Relaxed structures from a DFT study of interstitial Fe in Bi2Te3 (R-3m)

They can include metastable forms and reference structures, such as a clean host or a free molecule. Learned potentials proposed many of the starting structures, and made any amorphous part.

A periodic cell (Bi20FeTe30, charge +2, atomic moments summing to 3.7 μB), relaxed in r2SCAN+rVV10 with forces of up to 0.26 eV/Å left:
51
Lattice="-10.9873 3.8061 0 -2.1975 6.3435 -10.4599 -2.1975 -8.8809 -10.4599" pbc="T T T"
Bi -8.763 -0.071 -18.805
Bi -13.138 -0.023 -18.786
Te -10.985 -1.36 -17.077
Te -6.577 -1.345 -17.075
Te -13.171 2.495 -17.078
Te -8.796 2.453 -17.074
Te -8.751 -2.502 -14.264
Te -4.364 -2.534 -14.273
Te -10.971 1.3 -14.255
Te -6.555 1.315 -14.259
Te -13.161 5.092 -14.274
Te -13.139 -2.52 -14.217
Te -8.764 5.141 -14.203
Bi -4.405 -0.021 -12.566
Bi -6.586 -3.793 -12.516
Bi -13.176 -0.004 -12.494
Bi -8.776 0.022 -12.537
Bi -11.059 3.779 -12.487
Bi -6.496 3.801 -12.451
Bi -13.155 7.57 -12.53
Bi -10.918 -3.714 -12.443
Te -10.963 -1.301 -10.463
Te -6.577 -1.33 -10.492
Te -8.791 2.532 -10.475
Te -4.366 2.53 -10.487
Te -8.76 -5.063 -10.398
Te -4.386 -5.091 -10.422
Te -2.189 -1.283 -10.425
Te -10.981 6.302 -10.386
Te -6.556 6.304 -10.402
Te -13.157 10.116 -10.44
Bi -6.59 1.22 -8.571
Bi -2.172 -6.387 -8.389
Bi -4.427 -2.654 -8.402
Bi -8.745 -2.597 -8.364
Bi -11.035 1.304 -8.403
Bi -8.803 5.025 -8.397
Bi -4.303 5.05 -8.367
Bi -2.163 1.274 -8.349
Te -2.206 -3.866 -6.656
Te -8.775 -0.013 -6.661
Te -4.453 -0.03 -6.672
Te -6.573 3.662 -6.664
Te -2.178 3.747 -6.602
Te -11.006 3.75 -6.619
Fe -6.647 1.126 -5.155
Te -2.139 -1.255 -3.791
Te -8.698 2.527 -3.762
Te -4.376 2.498 -3.765
Bi -2.127 1.211 -2.011
Bi -6.551 1.297 -1.855

A periodic cell (Bi38FeTe57, charge +2, atomic moments summing to 3.7 μB), relaxed in r2SCAN+rVV10 with forces of up to 0.16 eV/Å left:
96
Lattice="-4.3949 10.1496 -10.4599 -15.3822 3.8061 0 -4.3949 12.687 10.4599" pbc="T T T"
Bi -17.572 12.683 -8.427
Bi -13.192 12.684 -8.393
Bi -8.784 12.685 -8.395
Te -4.375 7.573 -6.735
Te -15.391 11.412 -6.715
Te -10.981 11.408 -6.712
Te -6.582 11.399 -6.718
Te -17.588 15.215 -6.737
Te -13.187 15.219 -6.714
Te -8.772 15.232 -6.725
Te -13.206 10.146 -3.75
Te -8.785 10.154 -3.76
Te -15.395 13.978 -3.754
Te -10.992 13.964 -3.758
Te -6.588 13.962 -3.757
Te -8.787 17.791 -3.757
Te -10.973 6.323 -3.731
Te -6.591 6.372 -3.734
Te -17.592 10.151 -3.723
Te -4.386 10.16 -3.733
Te -17.601 17.802 -3.731
Te -13.186 17.8 -3.745
Bi -10.981 8.873 -2.087
Bi -13.193 12.691 -2.076
Bi -8.784 12.686 -2.076
Bi -15.39 16.53 -2.078
Bi -10.981 16.508 -2.077
Bi -6.584 16.512 -2.083
Bi -13.161 5.066 -2.025
Bi -8.738 5.123 -2.011
Bi -4.403 5.122 -2.016
Bi -15.382 8.891 -2.021
Bi -6.577 8.912 -2.041
Bi -17.556 12.694 -2.037
Bi -19.792 16.502 -2.049
Bi -17.612 20.334 -2.025
Bi -13.097 20.305 -2
Bi -8.766 20.3 -2.028
Te -10.991 11.387 -0.057
Te -13.21 15.24 -0.053
Te -8.769 15.243 -0.052
Te -10.976 3.791 -0.005
Te -6.589 3.838 0.045
Te -2.211 3.796 -0.009
Te -13.179 7.631 0.013
Te -8.79 7.608 -0.01
Te -4.399 7.589 -0.027
Te -15.367 11.429 -0.002
Te -6.606 11.43 -0.007
Te -17.563 15.219 0.001
Te -19.792 19.046 -0.009
Te -15.381 19.039 -0.002
Te -10.991 19.026 -0.012
Te -21.965 22.824 0
Te -17.601 22.817 0.047
Te -13.16 22.82 0.042
Bi -10.992 13.955 1.773
Bi -15.406 6.333 2.025
Bi -11.001 6.308 2.028
Bi -17.58 10.142 2.009
Bi -13.176 10.088 1.995
Bi -8.844 10.112 2.003
Bi -4.422 10.153 2.01
Bi -15.434 13.996 1.992
Bi -6.598 13.976 2.005
Bi -13.256 17.748 1.998
Bi -8.761 17.725 2.029
Bi -17.598 17.768 2.018
Bi -6.601 6.359 2.075
Bi -15.389 21.55 2.065
Bi -10.978 21.535 2.068
Bi -19.787 21.555 2.07
Te -10.989 8.849 3.72
Te -15.371 8.876 3.709
Te -6.61 8.902 3.721
Te -17.582 12.691 3.698
Te -13.09 12.737 3.703
Te -8.875 12.709 3.685
Te -11.005 16.388 3.684
Te -19.796 16.485 3.704
Te -15.407 16.498 3.723
Te -17.584 20.275 3.748
Te -13.182 20.26 3.73
Te -6.593 16.476 3.752
Fe -11.039 13.877 5.253
Te -15.383 11.432 6.702
Te -6.567 11.413 6.727
Te -17.557 15.228 6.745
Te -8.895 15.167 6.736
Te -10.974 11.521 6.768
Te -13.102 15.193 6.764
Te -19.778 19.029 6.751
Bi -15.371 13.932 8.447
Bi -6.557 13.926 8.446
Bi -10.977 13.97 8.683
Te -4.413 12.694 10.447

A periodic cell (Bi20FeTe30, atomic moments summing to 2.2 μB), relaxed in r2SCAN+rVV10 with forces of up to 0.16 eV/Å left:
51
Lattice="-10.9873 3.8061 0 -2.1975 6.3435 -10.4599 -2.1975 -8.8809 -10.4599" pbc="T T T"
Bi -13.182 -0.015 -18.88
Bi -8.758 -0.025 -18.869
Te -10.994 -1.283 -17.123
Te -6.602 -1.321 -17.118
Te -13.209 2.508 -17.137
Te -8.769 2.545 -17.014
Te -13.177 -2.522 -14.265
Te -8.776 -2.472 -14.273
Te -4.368 -2.485 -14.267
Te -10.981 1.32 -14.276
Te -6.545 1.379 -14.327
Te -13.154 5.123 -14.267
Te -8.7 5.059 -14.295
Bi -10.986 -3.787 -12.507
Bi -6.592 -3.774 -12.525
Bi -13.191 0.004 -12.544
Bi -8.803 0.019 -12.537
Bi -4.371 0.039 -12.505
Bi -10.999 3.805 -12.514
Bi -6.566 3.85 -12.482
Bi -13.197 7.617 -12.528
Te -13.182 -5.062 -10.459
Te -8.785 -5.087 -10.47
Te -4.399 -5.105 -10.508
Te -10.963 -1.269 -10.458
Te -6.607 -1.246 -10.481
Te -13.183 2.543 -10.493
Te -11.007 6.345 -10.469
Te -8.785 2.535 -10.432
Te -4.372 2.516 -10.445
Te -6.584 6.372 -10.417
Bi -2.202 -6.396 -8.424
Bi -4.409 -2.577 -8.426
Bi -8.779 -2.54 -8.41
Bi -6.604 1.224 -8.416
Bi -10.971 1.273 -8.409
Bi -2.175 1.255 -8.388
Bi -4.389 5.045 -8.401
Bi -8.776 5.072 -8.38
Te -8.818 -0.049 -6.663
Te -2.205 3.745 -6.65
Te -6.609 3.75 -6.66
Te -2.271 -3.796 -6.629
Te -4.423 -0.098 -6.578
Te -10.987 3.757 -6.647
Fe -4.391 -2.541 -5.263
Te -2.232 -1.275 -3.926
Te -8.76 2.569 -3.79
Te -4.38 2.593 -3.804
Bi -2.224 1.296 -2.054
Bi -6.584 1.317 -2.047

A periodic cell (Bi38FeTe57, charge +1, atomic moments summing to 2.9 μB), relaxed in r2SCAN+rVV10:
96
Lattice="-4.3949 10.1496 -10.4599 -15.3822 3.8061 0 -4.3949 12.687 10.4599" pbc="T T T"
Bi -17.671 12.577 -8.483
Bi -8.855 12.67 -8.401
Bi -13.307 12.771 -8.25
Te -4.439 7.57 -6.739
Te -11.023 11.416 -6.67
Te -6.608 11.408 -6.744
Te -17.516 15.154 -6.732
Te -8.794 15.231 -6.74
Te -15.573 11.243 -6.642
Te -13.142 15.392 -6.615
Fe -15.219 13.784 -6.277
Te -4.395 10.123 -3.755
Te -10.997 6.327 -3.725
Te -6.604 6.321 -3.716
Te -17.602 10.109 -3.73
Te -13.182 10.142 -3.722
Te -8.782 10.143 -3.737
Te -6.585 13.942 -3.744
Te -10.972 13.958 -3.703
Te -17.564 17.791 -3.713
Te -13.179 17.81 -3.693
Te -8.799 17.754 -3.728
Te -15.311 13.979 -3.639
Bi -17.573 12.645 -2.064
Bi -19.739 16.444 -2.084
Bi -6.59 16.47 -2.06
Bi -4.453 5.041 -1.998
Bi -13.179 5.074 -2.007
Bi -8.803 5.051 -2.011
Bi -15.387 8.886 -2.045
Bi -10.972 8.865 -2.047
Bi -6.602 8.874 -2.029
Bi -13.092 12.648 -1.972
Bi -8.76 12.678 -2.02
Bi -10.981 16.5 -2
Bi -15.367 16.609 -1.964
Bi -13.155 20.327 -1.988
Bi -8.781 20.29 -2.047
Bi -17.576 20.355 -1.994
Te -10.987 3.798 0.04
Te -6.607 3.783 0.002
Te -2.191 3.78 0.037
Te -13.179 7.606 0.013
Te -8.786 7.6 -0.005
Te -4.379 7.592 -0.006
Te -15.388 11.405 -0.015
Te -10.956 11.39 0.007
Te -6.576 11.393 -0.015
Te -17.571 15.194 -0.03
Te -13.183 15.212 0.005
Te -8.788 15.2 0.003
Te -19.774 18.993 -0.007
Te -15.382 19.05 0.018
Te -10.983 19.022 0.012
Te -21.992 22.798 -0.013
Te -8.8 22.815 0.005
Te -17.589 22.867 0.041
Te -13.201 22.85 0.023
Bi -6.518 6.34 1.905
Bi -19.778 21.412 1.879
Bi -15.474 6.338 1.955
Bi -11.032 6.389 2
Bi -13.208 10.145 2.028
Bi -8.773 10.124 2.032
Bi -4.391 10.145 2.028
Bi -15.394 13.927 2.017
Bi -11.007 13.927 2.021
Bi -6.624 13.903 2.039
Bi -17.577 17.702 2.028
Bi -13.197 17.743 2.032
Bi -8.819 17.7 2.039
Bi -11.042 21.542 2.033
Bi -17.566 10.134 2.054
Bi -15.424 21.598 2.073
Te -15.37 8.847 3.725
Te -6.562 8.839 3.694
Te -10.992 8.891 3.722
Te -17.574 12.677 3.732
Te -13.192 12.669 3.726
Te -8.791 12.655 3.737
Te -6.578 16.442 3.697
Te -19.772 16.462 3.732
Te -15.377 16.456 3.726
Te -11 16.454 3.736
Te -17.605 20.251 3.704
Te -13.203 20.278 3.741
Te -15.384 11.436 6.745
Te -10.981 11.416 6.747
Te -6.591 11.414 6.729
Te -17.576 15.23 6.746
Te -13.195 15.212 6.748
Te -8.792 15.211 6.746
Te -19.778 19.018 6.744
Bi -10.977 13.939 8.426
Bi -6.585 13.94 8.436
Bi -15.378 13.963 8.461

A periodic cell (Bi38FeTe57, charge +1, atomic moments summing to 2.9 μB), relaxed in r2SCAN+rVV10:
96
Lattice="-4.3949 10.1496 -10.4599 -15.3822 3.8061 0 -4.3949 12.687 10.4599" pbc="T T T"
Bi -17.611 12.64 -8.424
Bi -13.18 12.634 -8.439
Bi -8.805 12.667 -8.443
Te -17.566 15.188 -6.769
Te -13.209 15.185 -6.765
Te -4.404 7.582 -6.731
Te -15.37 11.398 -6.733
Te -10.978 11.383 -6.742
Te -6.605 11.388 -6.738
Te -8.808 15.197 -6.73
Te -10.984 6.367 -3.734
Te -6.586 6.355 -3.73
Te -17.584 10.161 -3.742
Te -13.181 10.16 -3.739
Te -8.793 10.152 -3.73
Te -4.394 10.158 -3.732
Te -10.993 13.947 -3.73
Te -15.367 13.958 -3.721
Te -6.597 13.955 -3.715
Te -17.567 17.728 -3.732
Te -13.17 17.749 -3.735
Te -8.771 17.754 -3.724
Bi -13.175 5.059 -2.071
Bi -15.374 8.876 -2.067
Bi -17.576 12.69 -2.052
Bi -17.557 20.263 -2.072
Bi -8.775 5.122 -2.027
Bi -4.369 5.102 -2.008
Bi -10.98 8.895 -2.029
Bi -6.582 8.874 -2.042
Bi -13.171 12.682 -2.021
Bi -8.799 12.674 -2.021
Bi -19.809 16.493 -2.032
Bi -15.344 16.495 -2.02
Bi -10.97 16.484 -2.044
Bi -6.597 16.49 -2.006
Bi -13.088 20.272 -2.011
Bi -8.742 20.289 -2.016
Te -10.983 3.791 0.002
Te -6.591 3.818 -0.005
Te -2.195 3.801 -0.006
Te -13.199 7.596 -0.019
Te -8.795 7.649 0.02
Te -4.405 7.628 0.007
Te -15.398 11.394 -0.014
Te -10.982 11.408 0.036
Te -6.607 11.403 -0.003
Te -17.571 15.208 0.025
Te -13.146 15.191 0.024
Te -8.804 15.204 0.01
Te -19.733 19.032 -0.029
Te -15.368 19.029 -0.021
Te -10.973 19.015 -0.01
Te -21.953 22.819 0
Te -17.558 22.818 -0.034
Te -13.176 22.828 -0.015
Te -24.161 26.625 -0.008
Bi -10.999 6.207 1.896
Bi -15.475 13.963 1.921
Bi -6.541 13.959 1.9
Bi -15.413 6.295 2.027
Bi -17.637 10.129 2.031
Bi -13.29 10.061 1.961
Bi -4.45 10.132 2.048
Bi -13.185 17.729 2.03
Bi -8.786 17.719 2.044
Bi -17.562 17.761 2.044
Bi -15.379 21.54 2.012
Bi -11.007 21.541 2.018
Bi -19.762 21.574 2.025
Bi -6.628 6.354 2.052
Bi -8.869 10.174 2.148
Bi -11.006 13.9 2.114
Te -15.424 8.842 3.713
Te -17.59 12.681 3.703
Te -19.776 16.502 3.698
Te -15.374 16.452 3.707
Te -6.563 16.462 3.687
Te -17.561 20.295 3.727
Te -13.182 20.27 3.716
Te -11.108 8.792 3.781
Te -6.606 8.858 3.776
Te -13.231 12.609 3.774
Te -10.985 16.488 3.752
Te -8.608 12.829 3.923
Fe -10.791 11.43 4.037
Te -15.389 11.396 6.712
Te -6.544 11.412 6.742
Te -17.563 15.216 6.719
Te -13.175 15.259 6.734
Te -8.766 15.278 6.746
Te -19.776 19.025 6.712
Te -10.92 11.455 6.753
Bi -15.338 13.905 8.383
Bi -6.57 13.959 8.439
Bi -10.956 14.05 8.451

A periodic cell (Bi38FeTe57, charge +1, atomic moments summing to 2.9 μB), relaxed in r2SCAN+rVV10 with forces of up to 0.16 eV/Å left:
96
Lattice="-4.3949 10.1496 -10.4599 -15.3822 3.8061 0 -4.3949 12.687 10.4599" pbc="T T T"
Te -4.412 10.147 -10.453
Bi -17.589 12.701 -8.44
Bi -13.208 12.68 -8.428
Bi -8.857 12.674 -8.439
Te -4.415 7.614 -6.686
Te -15.396 11.409 -6.74
Te -11.009 11.407 -6.726
Te -6.594 11.419 -6.691
Te -17.567 15.217 -6.714
Te -13.187 15.204 -6.713
Te -8.791 15.198 -6.719
Fe -6.737 8.913 -5.569
Te -11.011 6.332 -3.73
Te -6.594 6.434 -3.724
Te -17.565 10.149 -3.718
Te -13.173 10.143 -3.715
Te -8.704 10.1 -3.74
Te -4.434 10.128 -3.716
Te -15.377 13.956 -3.711
Te -10.978 13.951 -3.72
Te -6.587 13.987 -3.719
Te -17.586 17.765 -3.715
Te -13.193 17.77 -3.722
Te -8.789 17.774 -3.725
Bi -13.195 5.074 -2.019
Bi -8.803 5.097 -2.035
Bi -4.353 5.092 -2.014
Bi -15.368 8.882 -2.014
Bi -10.974 8.852 -2.026
Bi -17.555 12.679 -2.012
Bi -13.161 12.676 -2.023
Bi -8.747 12.708 -2.03
Bi -19.775 16.513 -2.011
Bi -15.378 16.498 -2.019
Bi -10.979 16.499 -2.04
Bi -6.579 16.519 -2.015
Bi -17.568 20.303 -2.023
Bi -13.185 20.307 -2.031
Bi -8.788 20.303 -2.034
Bi -6.561 8.89 -1.879
Te -10.992 3.811 0.007
Te -6.591 3.808 0.016
Te -2.206 3.806 0.004
Te -13.17 7.605 0.003
Te -8.786 7.602 0.024
Te -4.377 7.601 0.03
Te -15.387 11.415 0.001
Te -10.971 11.402 -0.003
Te -6.59 11.434 0.03
Te -17.588 15.215 0.002
Te -13.184 15.225 0.011
Te -8.793 15.214 0.005
Te -19.783 19.019 -0.001
Te -15.383 19.03 0.008
Te -10.995 19.014 -0.004
Te -21.991 22.846 0.012
Te -17.58 22.833 0.009
Te -13.204 22.842 -0.001
Bi -15.353 6.319 2.02
Bi -13.182 10.145 2.03
Bi -15.404 13.94 2.032
Bi -11.002 13.918 2.032
Bi -17.59 17.746 2.026
Bi -13.188 17.707 1.997
Bi -8.837 17.727 2.027
Bi -19.804 21.56 2.025
Bi -15.426 21.583 2.003
Bi -11.012 21.552 1.983
Bi -10.989 6.331 2.059
Bi -6.602 6.329 2.058
Bi -17.577 10.123 2.061
Bi -8.798 10.137 2.052
Bi -4.398 10.141 2.059
Bi -6.601 13.952 2.062
Te -15.364 8.852 3.724
Te -10.99 8.872 3.741
Te -6.592 8.869 3.749
Te -17.574 12.67 3.745
Te -13.191 12.672 3.729
Te -8.793 12.672 3.742
Te -19.773 16.487 3.744
Te -15.379 16.477 3.716
Te -10.996 16.458 3.728
Te -6.607 16.493 3.73
Te -17.591 20.29 3.712
Te -13.254 20.251 3.795
Te -15.383 11.426 6.74
Te -10.994 11.433 6.739
Te -6.601 11.431 6.737
Te -17.585 15.231 6.739
Te -13.2 15.243 6.742
Te -8.797 15.254 6.736
Te -19.781 19.04 6.74
Bi -15.387 13.962 8.433
Bi -10.981 13.974 8.427
Bi -6.593 13.972 8.426

A periodic cell (Bi20FeTe30, charge +3, atomic moments summing to 4.3 μB), relaxed in r2SCAN+rVV10 with forces of up to 0.18 eV/Å left:
51
Lattice="-10.9873 3.8061 0 -2.1975 6.3435 -10.4599 -2.1975 -8.8809 -10.4599" pbc="T T T"
Bi -8.774 -0.059 -18.848
Bi -13.187 -0.025 -18.566
Te -6.607 -1.307 -17.118
Te -8.827 2.487 -17.13
Te -10.962 -1.351 -17.026
Te -13.219 2.55 -17.023
Te -4.406 -2.504 -14.274
Te -13.189 -2.438 -14.327
Te -8.698 -2.439 -14.328
Te -10.99 1.312 -14.285
Te -6.585 1.311 -14.295
Te -8.794 5.048 -14.339
Te -13.225 5.055 -14.325
Bi -10.95 -3.475 -12.595
Bi -11.023 3.781 -12.565
Bi -6.633 3.788 -12.552
Bi -13.456 7.469 -12.594
Bi -6.579 -3.785 -12.537
Bi -4.451 -0.022 -12.525
Bi -13.214 0.051 -12.517
Bi -8.774 0.07 -12.532
Te -8.849 -5.105 -10.467
Te -4.412 -5.106 -10.466
Te -6.638 -1.296 -10.472
Te -2.215 -1.255 -10.47
Te -10.996 -1.249 -10.477
Te -4.459 2.51 -10.457
Te -8.83 2.558 -10.484
Te -6.552 6.329 -10.457
Te -11.003 6.418 -10.488
Bi -2.195 -6.305 -8.374
Bi -4.438 -2.571 -8.436
Bi -6.663 1.217 -8.422
Bi -2.264 1.217 -8.397
Bi -11.028 1.308 -8.387
Bi -8.778 5.057 -8.392
Bi -8.813 -2.529 -8.346
Bi -4.403 5.017 -8.349
Te -2.25 -3.832 -6.658
Te -4.453 -0.051 -6.689
Te -6.64 3.743 -6.673
Te -11.022 3.768 -6.651
Te -8.847 -0.013 -6.631
Te -2.28 3.716 -6.582
Te -2.253 -1.214 -3.88
Te -4.336 2.585 -3.862
Te -8.784 2.556 -3.64
Bi -6.371 1.123 -2.134
Bi -2.185 1.297 -2.117
Fe -8.845 2.58 -0.984
Te -10.958 3.793 -0.003

A periodic cell (Bi20FeTe30, charge +3, net moment 5 μB), relaxed in HSE06 with forces of up to 0.12 eV/Å left:
51
Lattice="-10.9873 3.8061 0 -2.1975 6.3435 -10.4599 -2.1975 -8.8809 -10.4599" pbc="T T T"
Bi -8.815 -0.15 -18.965
Bi -13.279 -0.013 -18.946
Te -6.613 -1.327 -17.192
Te -8.796 2.446 -17.158
Te -11.041 -1.294 -17.092
Te -13.19 2.462 -17.108
Fe -10.98 1.221 -16.505
Te -8.761 -2.532 -14.278
Te -13.145 5.127 -14.261
Te -13.186 -2.528 -14.238
Te -4.372 -2.521 -14.231
Te -6.548 1.267 -14.24
Te -10.974 1.277 -13.921
Bi -6.636 -3.814 -12.598
Bi -6.555 3.78 -12.551
Bi -13.197 7.641 -12.552
Bi -11.01 -3.832 -12.513
Bi -13.322 -0.094 -12.477
Bi -8.631 -0.144 -12.484
Bi -4.336 0.03 -12.517
Bi -10.939 4.034 -12.489
Te -8.783 -5.1 -10.482
Te -10.961 -1.278 -10.456
Te -6.557 -1.313 -10.454
Te -4.383 2.509 -10.473
Te -6.597 6.3 -10.472
Te -2.2 6.321 -10.472
Te -10.992 6.359 -10.463
Te -4.417 -5.137 -10.413
Te -13.167 2.517 -10.429
Te -8.784 2.525 -10.439
Bi -2.336 -6.304 -8.555
Bi -8.787 -2.492 -8.505
Bi -4.197 -2.436 -8.481
Bi -8.791 4.815 -8.546
Bi -10.965 1.208 -8.361
Bi -6.544 1.22 -8.392
Bi -2.18 1.257 -8.379
Bi -4.411 5.018 -8.404
Te -2.213 -3.876 -6.707
Te -8.78 -0.075 -6.678
Te -4.374 -0.049 -6.659
Te -10.99 3.733 -6.677
Te -6.622 3.722 -6.7
Te -2.217 3.762 -6.681
Te -2.182 -1.26 -3.84
Te -6.554 -1.227 -3.795
Te -8.767 2.577 -3.803
Te -4.376 2.562 -3.828
Bi -2.233 1.222 -2.132
Bi -6.58 1.325 -2.08

A periodic cell (Bi20FeTe30, charge +2, net moment 4 μB), relaxed in HSE06:
51
Lattice="-10.9873 3.8061 0 -2.1975 6.3435 -10.4599 -2.1975 -8.8809 -10.4599" pbc="T T T"
Bi -13.168 -0.008 -18.889
Bi -8.759 -0.011 -18.839
Te -13.212 2.519 -17.185
Te -10.99 -1.273 -17.125
Te -6.606 -1.311 -17.125
Te -13.178 -2.492 -14.278
Te -8.795 -2.458 -14.273
Te -4.372 -2.442 -14.269
Te -10.988 1.325 -14.297
Te -13.134 5.127 -14.264
Te -6.586 1.41 -14.184
Te -8.689 5.092 -14.203
Bi -6.595 -3.738 -12.576
Bi -13.215 0.023 -12.59
Bi -10.978 3.793 -12.576
Bi -10.999 -3.756 -12.515
Bi -8.876 0.023 -12.542
Bi -4.329 0.043 -12.491
Bi -13.117 7.574 -12.507
Bi -6.568 3.861 -12.286
Te -8.779 -5.06 -10.495
Te -4.401 -5.094 -10.533
Te -10.997 -1.235 -10.465
Te -6.615 -1.224 -10.521
Te -13.165 2.571 -10.524
Te -10.971 6.351 -10.477
Te -2.202 -8.856 -10.449
Te -8.803 2.544 -10.417
Te -4.365 2.534 -10.421
Te -6.58 6.403 -10.409
Bi -4.413 -2.55 -8.655
Bi -2.242 -6.445 -8.475
Bi -8.852 -2.457 -8.435
Bi -10.99 1.323 -8.364
Bi -6.649 1.265 -8.45
Bi -2.105 1.286 -8.401
Bi -4.384 5.048 -8.367
Bi -8.755 5.092 -8.353
Te -4.396 -0.101 -6.757
Te -6.58 -3.758 -6.723
Te -2.293 -3.787 -6.74
Te -8.833 -0.011 -6.677
Te -6.608 3.753 -6.674
Te -2.185 3.767 -6.668
Te -10.98 3.79 -6.643
Fe -4.393 -2.522 -5.239
Te -2.203 -1.276 -3.758
Te -8.758 2.597 -3.757
Te -4.373 2.622 -3.815
Bi -2.221 1.32 -2.102
Bi -6.542 1.411 -2.009

A periodic cell (Bi20FeTe30, charge +1, net moment 3 μB), relaxed in HSE06:
51
Lattice="-10.9873 3.8061 0 -2.1975 6.3435 -10.4599 -2.1975 -8.8809 -10.4599" pbc="T T T"
Bi -13.171 -0.007 -18.895
Bi -8.762 0.002 -18.847
Te -13.211 2.52 -17.181
Te -10.991 -1.273 -17.135
Te -6.608 -1.298 -17.125
Te -13.175 -2.491 -14.267
Te -8.791 -2.456 -14.267
Te -4.374 -2.449 -14.266
Te -10.981 1.338 -14.293
Te -13.14 5.138 -14.259
Te -6.581 1.418 -14.197
Te -8.683 5.083 -14.213
Bi -6.595 -3.749 -12.564
Bi -13.198 0.031 -12.573
Bi -8.842 0.039 -12.551
Bi -10.975 3.812 -12.564
Bi -10.996 -3.758 -12.508
Bi -4.353 0.051 -12.516
Bi -13.147 7.604 -12.511
Bi -6.567 3.851 -12.33
Te -2.2 -8.853 -10.453
Te -8.781 -5.062 -10.491
Te -4.398 -5.094 -10.538
Te -10.992 -1.239 -10.465
Te -6.62 -1.226 -10.522
Te -13.164 2.565 -10.522
Te -10.976 6.354 -10.477
Te -8.805 2.549 -10.419
Te -4.361 2.536 -10.42
Te -6.583 6.403 -10.403
Bi -4.414 -2.541 -8.612
Bi -2.228 -6.396 -8.442
Bi -8.822 -2.488 -8.431
Bi -10.995 1.303 -8.378
Bi -6.628 1.257 -8.425
Bi -2.139 1.269 -8.392
Bi -8.771 5.085 -8.368
Bi -4.383 5.06 -8.378
Te -6.563 -3.75 -6.704
Te -2.298 -3.777 -6.73
Te -4.4 -0.109 -6.744
Te -8.828 -0.022 -6.683
Te -6.606 3.758 -6.677
Te -2.189 3.763 -6.676
Te -10.989 3.776 -6.648
Fe -4.392 -2.519 -5.24
Te -2.221 -1.283 -3.777
Te -8.757 2.596 -3.762
Te -4.372 2.61 -3.816
Bi -2.219 1.307 -2.095
Bi -6.554 1.361 -2.042

A periodic cell (Bi20FeTe30, net moment 2 μB), relaxed in HSE06:
51
Lattice="-10.9873 3.8061 0 -2.1975 6.3435 -10.4599 -2.1975 -8.8809 -10.4599" pbc="T T T"
Bi -13.163 -0.005 -18.902
Bi -8.8 0 -18.858
Te -11.003 -1.307 -17.183
Te -6.617 -1.306 -17.163
Te -13.21 2.489 -17.185
Te -8.801 2.483 -17.119
Te -8.779 -2.5 -14.263
Te -13.154 5.055 -14.254
Te -4.364 -2.484 -14.218
Te -13.152 -2.418 -14.227
Te -10.945 1.307 -14.217
Te -6.595 1.251 -14.199
Te -8.769 5.125 -14.236
Bi -6.607 -3.809 -12.561
Bi -13.185 7.55 -12.633
Bi -10.996 -3.751 -12.49
Bi -8.775 -0.036 -12.503
Bi -13.155 0.069 -12.483
Bi -10.977 3.807 -12.493
Bi -6.654 3.788 -12.486
Bi -4.412 -0.013 -12.449
Te -4.397 -5.084 -10.495
Te -8.782 -5.047 -10.478
Te -10.993 -1.283 -10.451
Te -4.402 2.557 -10.463
Te -6.592 6.347 -10.484
Te -10.981 6.364 -10.499
Te -6.556 -1.285 -10.432
Te -2.197 -1.242 -10.395
Te -8.807 2.5 -10.426
Bi -2.193 -6.509 -8.569
Bi -6.595 1.233 -8.454
Bi -8.729 5.101 -8.545
Bi -4.334 -2.671 -8.365
Bi -8.774 -2.536 -8.374
Bi -2.237 1.378 -8.385
Bi -4.425 5.067 -8.399
Bi -11.086 1.246 -8.29
Te -8.798 -0.036 -6.651
Te -6.639 3.772 -6.743
Te -2.201 3.875 -6.678
Te -2.285 -4.072 -6.556
Te -11.005 3.956 -6.606
Te -4.369 0.188 -6.53
Fe -2.084 -1.46 -6.44
Te -2.233 -1.311 -3.762
Te -8.787 2.583 -3.809
Te -4.388 2.623 -3.842
Bi -6.615 1.31 -2.085
Bi -2.207 1.465 -2.058
Te -0.011 0.005 -0.034

A periodic cell (Bi20FeTe30, charge -2, net moment 2 μB), relaxed in HSE06 with forces of up to 0.11 eV/Å left:
51
Lattice="-10.9873 3.8061 0 -2.1975 6.3435 -10.4599 -2.1975 -8.8809 -10.4599" pbc="T T T"
Bi -8.766 0.04 -18.9
Bi -13.214 -0.065 -18.849
Te -10.956 -1.269 -17.158
Te -6.59 -1.297 -17.196
Te -13.207 2.513 -17.209
Te -13.125 -2.57 -14.347
Te -4.411 -2.483 -14.325
Te -10.935 1.331 -14.299
Te -13.147 5.095 -14.294
Te -8.762 -2.484 -14.245
Te -6.646 1.324 -14.236
Te -8.749 5.116 -14.192
Bi -13.188 0.075 -12.66
Bi -4.413 -0.014 -12.564
Bi -13.164 7.546 -12.58
Bi -6.587 -3.802 -12.507
Bi -10.986 -3.717 -12.484
Bi -8.78 -0.005 -12.51
Bi -10.959 3.796 -12.536
Bi -6.613 3.768 -12.397
Te -2.264 -1.384 -10.701
Te -4.354 -5.079 -10.552
Te -8.774 -5.039 -10.479
Te -11.03 -1.225 -10.493
Te -6.582 -1.219 -10.473
Te -4.358 2.488 -10.468
Te -10.975 6.326 -10.492
Te -8.832 2.551 -10.426
Te -6.552 6.338 -10.442
Bi -2.169 -6.485 -8.566
Bi -4.259 -2.599 -8.37
Bi -8.802 -2.458 -8.433
Bi -6.611 1.211 -8.418
Bi -4.336 4.991 -8.362
Bi -8.728 5.119 -8.433
Bi -2.176 0.839 -8.214
Bi -11.334 1.517 -8.225
Te -6.591 -3.796 -6.742
Te -8.833 -0.013 -6.695
Te -6.597 3.759 -6.714
Te -2.17 3.81 -6.651
Te -2.264 -4.037 -6.553
Fe -2.37 -1.313 -6.5
Te -10.819 3.927 -6.357
Te -4.541 0.267 -6.322
Te -2.216 -1.291 -3.77
Te -4.37 2.652 -3.784
Te -8.735 2.564 -3.742
Bi -2.181 1.423 -2.095
Bi -6.616 1.258 -1.988
Te -10.967 3.791 -0.015
